HfMoN₂ [#187] by PBE -> DOS within ~0.2 eV of EF 0.282 states/eV per atom, mean Fermi velocity ⟨vF⟩ 2.333 10⁵ m/s
Ca₂CuO₂Br₂, S_Br in a sheet, 1 in every 8 substituted by PBEsol -> work function φ 5.75 eV
WMoS₄ [#51] by HSE06@PBE -> computed electronic band gap 1.25 eV [measured: WMoS4 (alloy, P63/mmc): band gap 1.4 eV (photoluminescence at ambient conditions)]
Zr₂Ti₂CrN₅ [#71] by SevenNet-0 (machine-learned potential) -> shear modulus (VRH average) 102.5 GPa, E_VRH 270.8 GPa, νH 0.321, longitudinal sound velocity vl (polycrystalline) 7.913 km s⁻¹, shear sound speed (polycrystalline) 4.061 km s⁻¹, θD from elastic constants 614.7 K
rock-salt PbTe [#225], Te_Pb (q = 0), 32-atom supercell, Te-rich conditions by rev-vdW-DF2 (remark: doubtful: it includes the strain energy of another functional's geometry) -> formation enthalpy 0.86 eV
(001) Ta₂C surface [#227], film 6.6 angstroms in thickness by MACE-MPA-0 (machine-learned potential) -> surface energy 2.60 J/m^2
Ag [Fm-3m], (110) surface, 10.0 Å film by rev-vdW-DF2 -> density of states at the Fermi energy 0.247 states/eV per atom
WS₃ [#130], isolated sheet, number of layers: 3 by PBE -> EA 4.78 eV
MgHgZnTe3 [P3m1] by r2SCAN -> minimum optical phonon frequency ω_min at the Γ point (imaginary modes negative) 25.25 cm-1
Na₄AgAu₃Te₂Se₂ [#42] by r2SCAN -> ΔHf -0.56 eV per atom
NbC [#139], with +1.6% equibiaxial strain applied parallel to (001) by vdW-DF-C09 -> DOS within ~0.4 eV of EF 0.378 states/eV per atom
B20 NiSi by LDA (remark: doubtful: it includes the strain energy of another functional's geometry) -> ΔHf -0.50 eV per atom [measured: NiSi (Pnma): formation enthalpy -86.3 kJ/mol]
GeSi₅N₈ [#6], Geᵢ (q = 0), 28-atom supercell, elemental reference states by SevenNet-0 (machine-learned potential) -> formation enthalpy 3.21 eV
(110) B2 RuZr surface, film 13.7 angstroms in thickness by PBEsol -> DOS within ~0.2 eV of EF 0.618 states/eV per atom
(112̄0) CdZnSe₂ surface [#160], film 16.8 angstroms in thickness by LDA -> computed minimum direct band gap 0.988 eV [measured: bulk CdZnSe2 (alloy, F-43m): band gap 2.1 eV (experimental value quoted from Adachi's 2009 compilation)]
Sn₃GeC₄, isolated sheet by HSE06 -> computed electronic band gap 2.22 eV
(112̄0) 2H-GaAs surface, film 10.1 angstroms in thickness by r2SCAN -> computed minimum direct band gap 1.494 eV [measured: bulk GaAs (sphalerite, F-43m): band gap 1.43 eV (at Γ)]
Li2Pt3B [P4332], (001) surface, 8.4 Å film by PBEsol -> computed electronic band gap 0.00 eV [measured: bulk Li2Pt3B (P4332): band gap 0 eV (a metal, no gap)]
(111) CaF2-type NiSi₂ surface, film 12.4 angstroms in thickness by SevenNet-l3i5 (machine-learned potential) -> surface energy 0.96 J/m^2
(010) WMoSi₄ surface [#65], film 3.9 angstroms in thickness by PBEsol -> work function φ 4.49 eV
(100) Cd₄HgTe₅ surface [#82], film 5.1 angstroms in thickness by RPBE -> EA 3.25 eV
W₂MoS₃Se₃ [#8] by HSE06@PBE -> computed electronic band gap 1.29 eV
Bi2InSbTe4Se2 [Cm] by mBJ -> computed electronic band gap 0.23 eV
K, (001)-oriented slab, thickness of about 8 Å, with substitution of the outermost K by Pb by PBE (remark: doubtful) -> DOS within ~0.2 eV of EF 1.219 states/eV per atom